Crystal  Symmetry  Case  Theory  Remark  Result  experiment
trigonal Cu$_{5}$Li$_{3}$  P3m1  -  PET-OMat-S (machine-learned potential)  -  frequency of the lowest Γ-point optical mode (negative values denote imaginary frequencies) 31.12 cm⁻¹  -
orthorhombic Al$_{4}$P$_{2}$AsSb  Pmm2  uniaxial strain ∥ [001]: +3%  SevenNet-0 (machine-learned potential)  -  frequency of the lowest Γ-point optical mode (negative values denote imaginary frequencies) 72.69 cm⁻¹  -
Ti2SiGe  P2/m  +3% biaxial strain in the (001) plane, other dimensions held  PET-OMAD-S (machine-learned potential)  -  strain energy 25.02 meV atom⁻¹; average in-plane stress (tensile positive) 8.437 GPa  -
wurtzite magnesium sulfide  P6$_{3}$mc  -  HSE06  -  calculated energy gap 4.55 eV  -
orthorhombic Ni$_{2}$GeSi  Pmn2$_{1}$  uniaxial strain ∥ [100]: -1.5%  PBE  -  maximum distance from Si to its first-shell neighbors 2.438 Å; mean transverse strain ε$_{trans}$ 0.683 %  -
tetragonal GaScN$_{2}$  P4/mmm  uniaxial strain ∥ [110]: +0.8%  optB88-vdW  -  cell volume per atom 10.8 Å³ per atom  -
zinc-blende gallium nitride  F-43m  -  LDA  -  cell volume per atom 11.5 Å³ per atom  GaN (P63mc): volume = 11.52 Å³/atom (diffraction)
orthorhombic VZrP  Pnma  biaxially strained by -1.5% in the (100) plane  RPBE  -  electronic DOS in a window of about ±0.4 eV centered on the Fermi energy 0.501 states/eV per atom  -
rhombohedral GaIn$_{2}$LuO$_{6}$  R3  -  PBE  -  cell volume per atom 12.6 Å³ per atom  -
B2NP  P-6m2  at 4 GPa  GLLB-SC  -  electron effective mass m* 0.09 m₀  -
Sn2Cd2SeTe3  Pmm2  +1.2% uniaxial strain along [001]  rev-vdW-DF2  -  cell volume per atom 29.1 Å³ per atom  -
cubic Co$_{4}$HoSb$_{12}$  Im-3  -  PBE  -  cell volume per atom 22.9 Å³ per atom  -
monoclinic Ga$_{4}$ZnCdO$_{8}$  C2/m  (001) biaxial strain, ε$_{∥}$ = +1%, ε$_{⊥}$ = 0  HSE06@PBE  -  calculated lowest direct band-gap energy E$_{dir}$ 2.219 eV  -
SnPbGeSi3N8  Pm  +2% biaxial strain in the (001) plane  PET-MAD-S 1.6 (machine-learned potential)  -  cell volume per atom 13.0 Å³ per atom  -
tetragonal Al$_{2}$PtNiRu  I4mm  -  MACE-MPA-0 (machine-learned potential)  without LO-TO splitting  ω$_{max}$(Γ) 333 cm⁻¹  -
MoSeTe  P-3m1  -  TPSS  doubtful: it includes the strain energy of another functional's geometry  formation energy per atom -0.44 eV/atom  -
orthorhombic Al$_{2}$YLaO$_{6}$  Imm2  -  PBE  -  lattice constant a 5.335 Å; cell length b 7.543 Å; unit cell dimension c 5.352 Å; crystallographic density D$_{x}$ 5.825 g/cm3; mean nearest-neighbor separation 1.996 Å  -
orthorhombic SiSn  Fmmm  biaxially strained by -3.6% in the (010) plane  PET-OMat-S (machine-learned potential)  -  strain energy 24.62 meV atom⁻¹; average in-plane stress (tensile positive) -3.853 GPa  -
tetragonal GaInHgTe$_{4}$  I-4  biaxially strained by +2.25% in the (001) plane  HSE06@PBE  -  calculated energy gap 1.14 eV  -
rhombohedral HgCdSe$_{2}$  R3m  -  r2SCAN  without LO-TO splitting  ω$_{max}$(Γ) 180 cm⁻¹  -
monoclinic Ca$_{2}$TeO$_{5}$  C2/c  -  PBEsol  -  cell volume per atom 12.8 Å³ per atom  -
CaC2-type barium peroxide  -  biaxially strained by -2% in the (110) plane  PBEsol  -  calculated energy gap 2.07 eV  -
trigonal selenium  -  uniaxial strain ∥ [11-20]: +1%  GLLB-SC  doubtful  directional harmonic mean hole mass ⟨1/m$_{h}$*⟩⁻¹ 0.408 m₀  unstrained Se (trigonal, P3121): hole mass = 1.4 m_e (density-of-states)
NiTi2S2Se2  Cm  -1% uniaxial strain along [100]  GFN1-xTB (tight binding)  doubtful: it relaxed to a cell whose proportions differ from the given one's by over 8%  cell volume per atom 17.6 Å³ per atom  -
hexagonal MoWSe$_{4}$  P-6m2  biaxially strained by -1% in the (0001) plane  SevenNet-l3i5+D3(BJ) (machine-learned potential)  -  strain energy 2.651 meV atom⁻¹; average in-plane stress (tensile positive) -2.156 GPa  -
orthorhombic SnSc$_{2}$O$_{5}$  Pnma  -  PBEsol  -  cell volume per atom 14.8 Å³ per atom  -
orthorhombic PtRu$_{2}$Ir$_{3}$Si$_{3}$  Amm2  -  PBEsol  -  cell volume per atom 13.8 Å³ per atom  -
cubic tungsten trisulfide (WS$_{3}$)  Pm-3m  biaxially strained by -2.4% in the (111) plane  rev-vdW-DF2  doubtful  frequency of the lowest Γ-point optical mode (negative values denote imaginary frequencies) 62.34 cm⁻¹  -
TiTaCAl  R3m  +1.5% uniaxial strain along [11-20]  PBE  -  calculated energy gap 0.00 eV  -
hexagonal PbZnPd$_{4}$  P-6m2  -  optB88-vdW  doubtful: it includes the strain energy of another functional's geometry  formation energy per atom -0.28 eV/atom  -
tetragonal ZnCu$_{2}$O$_{4}$  I4$_{1}$/amd  -  SevenNet-0 (machine-learned potential)  -  formation energy per atom -0.75 eV/atom  -
FeRuCl$_{6}$  -  two-dimensional structure  HSE06  doubtful  net magnetic moment μ 0.50 μB/atom  -